Task: estimate the DFT-HSE06 result for In₂MnZnF₆ (Fm3̄m, no. 225) (-1% strain applied along the [110] axis).
Answer: theoretical band-gap energy 3.7 eV

Q: What does vdW-DF-cx give for MoP₂ (molybdenum diphosphide) (Cmc2₁, no. 36)?
A: The formation energy is -0.6 eV atom⁻¹.

Task: estimate the DFT-HSE06 result for antiperovskite Ti₃InN (-0.8% strain applied along the [001] axis).
Answer: theoretical band-gap energy 0.0 eV

Q: What does DFT-r2SCAN give for AuPd₂CuSn₂ (P3m1, no. 156) (+1% strain applied along the [11̄00] axis)?
A: The lattice parameter a is 4.554 Å, the unit-cell edge length c is 5.754 Å, the mass per unit volume is 11.57 g cm⁻³, the mean distance to the closest neighbouring atom is 2.681 Å, the distance from copper to the furthest atom in its first coordination sphere is 3.527 Å and the mean lateral strain ε_lat is -0.503 %.

Q: What does DFT-r2SCAN give for rutile vanadium(IV) oxide (P4₂/mnm, no. 136)?
A: The cell volume per atom is 10 Å3/atom.
As measured, it has a volume of 9.77 Å³/atom (diffraction).

Q: What does MACE-MPA-0 (machine-learned potential) give for ordered Cs₀.₅Na₀.₅BiTi₂O₆ (Amm2, no. 38) ((001)-plane biaxial strain: -1.5%)?
A: The cell volume per atom is 14 Å3/atom.

Task: estimate the evGW0@PBEsol result for ordered Ba₀.₂₅Sr₀.₇₅O₂ (Fmmm, no. 69) (uniaxial ε_[001] = -3%, ε_⊥ = 0).
Answer: theoretical band-gap energy 5.2 eV

Task: estimate the r2SCAN+D3(BJ) result for tetragonal magnesium difluoride ((001)-plane biaxial strain: -1%).
Answer: E(ε) − E(0) 1.811 meV atom⁻¹ and half-trace of the in-plane stress tensor (compression negative) -2.179 GPa

Task: estimate the DFT-HSE06 result for CaHfN₂ (R3̄m, no. 166) (R3̄m ordering).
Answer: theoretical band-gap energy 1.5 eV

Task: estimate the DFT-r2SCAN result for ordered PbS₀.₂₅Se₀.₇₅ (C2/m, no. 12).
Answer: formation energy -0.7 eV atom⁻¹

Task: estimate the DFT-PBEsol result for Hf₂TaNiSi₄ (Pmm2, no. 25).
Answer: cell volume per atom 15 Å3/atom

Q: What does revPBE0+SOC give for C₈O₄Se₂ (Pca2₁, no. 29)?
A: The theoretical band-gap energy is 3.0 eV.

Task: estimate the DFT-PBEsol result for K₂H₄CoSe₂O₁₀ (P1̄, no. 2) (lattice parameters set to K₂H₄CoS₂O₁₀ values).
Answer: theoretical band-gap energy 0.3 eV

Q: What does LAK give for Pb2ScBiO6 (Fm-3m) (on the lattice of Ba2ScBiO6)?
A: The conduction-band effective mass is 0.48 m_e.

Q: What does DFT-PBEsol give for As₂S₃ (arsenious sulfide) (P2₁/m, no. 11)?
A: The mass per unit volume is 3.828 g cm⁻³, the mean distance to the closest neighbouring atom is 2.406 Å, the lattice parameter a is 6.599 Å, the b is 3.579 Å, the unit-cell edge length c is 9.039 Å and the β angle of the conventional unit cell is 90.50 deg.
Measurements on As2S3 (orpiment, P21/c) find a density of 3.5 g/cm³ (specific gravity of mineral).

Q: What does SevenNet-l3i5 (machine-learned potential) give for ordered Cd₀.₅Mg₀.₅Se₀.₂₅Te₀.₇₅ (P3m1, no. 156)?
A: The C44 is 11.15 GPa, the Hill-averaged Poisson ratio is 0.345, the polycrystalline longitudinal elastic wave velocity v_l is 3.376 km s⁻¹, the polycrystalline transverse sound velocity is 1.641 km s⁻¹ and the θ_D from the mean sound velocity is 170.1 K.